{"formula": "orthorhombic Ba4SbI5", "sg": "Immm, No. 71", "case": "in the Ba4AsI5 lattice", "xc": "HSE06", "calculated direct gap E_g,dir [eV]": 1.876}
{"formula": "triclinic Pt14NbTi", "sg": "P-1, No. 2", "xc": "PBEsol", "calculated electronic band gap [eV]": 0.0}
{"formula": "tetragonal Hg2Zn2SSe3", "sg": "P-42_1m, No. 113", "xc": "HSE06", "average volume per atom [Å³ per atom]": 25}
{"formula": "rhombohedral MoTa2TiO6", "sg": "R3, No. 146", "xc": "LDA", "electronic density of states near the Fermi level (within about 0.2 eV) [states/eV per atom]": 0.739, "maximum site-projected spin moment [μ_B]": 0.000}
{"formula": "tetragonal Au3NiHf8", "sg": "P4/mmm, No. 123", "xc": "PET-OMat-S (machine-learned potential)", "second-order elastic constant C44 [GPa]": 69.33, "Voigt-Reuss-Hill Poisson ratio ν_VRH": 0.324, "isotropic aggregate V_P [km/s]": 3.685, "transverse acoustic velocity v_T in polycrystalline form [km/s]": 1.879, "Debye temperature (elastic) [K]": 231.3}
{"formula": "monoclinic Pt8CoFe2", "sg": "C2/m, No. 12", "xc": "EAM (force field)", "polycrystalline shear modulus in the Voigt-Reuss-Hill approximation [GPa]": 71.72, "VRH Young's modulus [GPa]": 197.2, "Voigt-Reuss-Hill Poisson ratio ν_VRH": 0.375, "isotropic aggregate V_P [km/s]": 4.354, "transverse acoustic velocity v_T in polycrystalline form [km/s]": 1.947, "Debye temperature (elastic) [K]": 272.6}
{"formula": "monoclinic palladium diselenide", "sg": "P2_1/c, No. 14", "case": "ε_biax = -2% in the (010) plane", "xc": "optPBE-vdW", "average volume per atom [Å³ per atom]": 23, "experiment": "unstrained PdSe2 (Pbca): volume = 21.20 Å³/atom (diffraction)"}
{"formula": "trigonal magnesium telluride", "sg": "P-3m1, No. 164", "xc": "LDA", "bulk modulus K [GPa]": 30}
{"formula": "Ti5In2", "sg": "C2/m", "xc": "vdW-DF-C09", "remark": "doubtful: it includes the strain energy of another functional's geometry", "E_form [eV/atom]": -0.1}
{"formula": "orthorhombic CrNb5", "sg": "Cmmm, No. 65", "case": "ε_biax = -1% in the (001) plane", "xc": "PBEsol", "average volume per atom [Å³ per atom]": 16}
{"formula": "tetragonal Na2HI", "sg": "P4/mmm, No. 123", "xc": "PET-MAD-S 1.6+D3(BJ) (machine-learned potential)", "E_form [eV/atom]": -0.8}
{"formula": "orthorhombic C4H11NO2S", "sg": "Pmn2_1, No. 31", "case": "[100]–[001] shear strain: +3.38%", "xc": "HISS", "calculated direct gap E_g,dir [eV]": 8.880, "harmonic average of the effective mass of holes over crystal directions [m_e]": 1.448}
{"formula": "monoclinic Pd6NbTa", "sg": "P2_1/m, No. 11", "xc": "mTASK", "electronic density of states near the Fermi level (within about 0.4 eV) [states/eV per atom]": 0.480}
{"formula": "hexagonal Ti7ZrS8", "sg": "P-6m2, No. 187", "xc": "PET-MAD-S 1.6 (machine-learned potential)", "E_form [eV/atom]": -1.7}
{"formula": "Nb2MoO6", "sg": "P-31m", "xc": "RPA@r2SCAN", "E_form [eV/atom]": -2.3}
{"formula": "Ga3Al2P4Sb", "sg": "Imm2", "case": "+4.5% biaxial strain in the (001) plane", "xc": "PET-OMAD-S (machine-learned potential)", "strain energy E_s [meV/atom]": 26.05, "mean in-plane normal stress in the tension-positive convention [GPa]": 4.038}
{"formula": "trigonal Al2ScLaO6", "sg": "P-3m1, No. 164", "case": "+1% [11-20] uniaxial strain", "xc": "GW (G0W0@r2SCAN)", "calculated electronic band gap [eV]": 5.4}
{"formula": "hexagonal V3Se2Te4", "sg": "P-6m2, No. 187", "xc": "LDA", "calculated electronic band gap [eV]": 0.0}
{"formula": "SrCaMgH6", "sg": "P3m1", "xc": "N12", "static ε_r": 25}
{"formula": "tetragonal ZnCd2Mg3S6", "sg": "P-4m2, No. 115", "xc": "PBEsol", "average volume per atom [Å³ per atom]": 23}
{"formula": "monoclinic Fe3Cu3Co2", "sg": "Pm, No. 6", "xc": "PET-OMat-S (machine-learned potential)", "lowest optical phonon frequency at Γ (imaginary shown as negative) [1/cm]": 118.2}
{"formula": "orthorhombic PtSeO4", "sg": "Cmcm, No. 63", "xc": "HISS", "calculated direct gap E_g,dir [eV]": 2.626}
{"formula": "Ga4SbAs3", "sg": "Cm", "case": "+1.5% uniaxial strain along [001]", "xc": "PBEsol", "calculated electronic band gap [eV]": 0.0, "experiment": "GaAs0.75Sb0.25 (alloy, F-43m): band gap = 1.08 eV (film, 300 K, photoemission)"}
{"formula": "tetragonal Mn2Ni5Sb", "sg": "I4/mmm, No. 139", "xc": "PBEsol+SOC", "calculated electronic band gap [eV]": 0.0}
{"formula": "triclinic ScInBrI3", "sg": "P1, No. 1", "xc": "r2SCAN+rVV10", "D_calc [g/cm^3]": 4.375, "avg. NN distance r_NN [Å]": 2.779, "cell parameter a [Å]": 5.849, "lattice parameter b [Å]": 6.705, "c-axis length [Å]": 7.394, "average of the 2 shortest interatomic distances from the In site [Å]": 3.369}
{"formula": "cubic RuNb3", "sg": "Pm-3n, No. 223", "case": "+1% [111] uniaxial strain", "xc": "r2SCAN+rVV10", "average volume per atom [Å³ per atom]": 17}
{"formula": "triclinic C14N2H6SeO", "sg": "P1, No. 1", "xc": "r2SCAN+D3(BJ)", "remark": "doubtful", "average electron effective mass [m_e]": 0.48}
{"formula": "rhombohedral AlB4NP4", "sg": "R3m, No. 160", "xc": "LDA", "calculated electronic band gap [eV]": 0.0}
{"formula": "orthorhombic Sn4Mo3ReW4", "sg": "Amm2, No. 38", "xc": "HSE06", "calculated electronic band gap [eV]": 0.0}
{"formula": "orthorhombic LiCo2Zr2", "sg": "Immm, No. 71", "case": "-1% [010] uniaxial strain", "xc": "r2SCAN", "optical reflectivity at a wavelength of 589 nm [%]": 55.01, "refractive index n (λ = 589 nm)": 3.298, "imaginary refractive index (589 nm)": 3.294, "refractive index n (λ = 193 nm)": 0.859, "imaginary refractive index (193 nm)": 2.263}
{"formula": "monoclinic Mo3S2Se4", "sg": "Cm, No. 8", "case": "(001) in-plane biaxial strain of +2.25%, no out-of-plane cell relaxation", "xc": "rev-vdW-DF2", "strain energy E_s [meV/atom]": 7.100, "mean in-plane normal stress in the tension-positive convention [GPa]": 2.608}
{"formula": "trigonal HgZn5Se3Te3", "sg": "P3m1, No. 156", "case": "P = 1 GPa", "xc": "r2SCAN", "calculated direct gap E_g,dir [eV]": 0.774}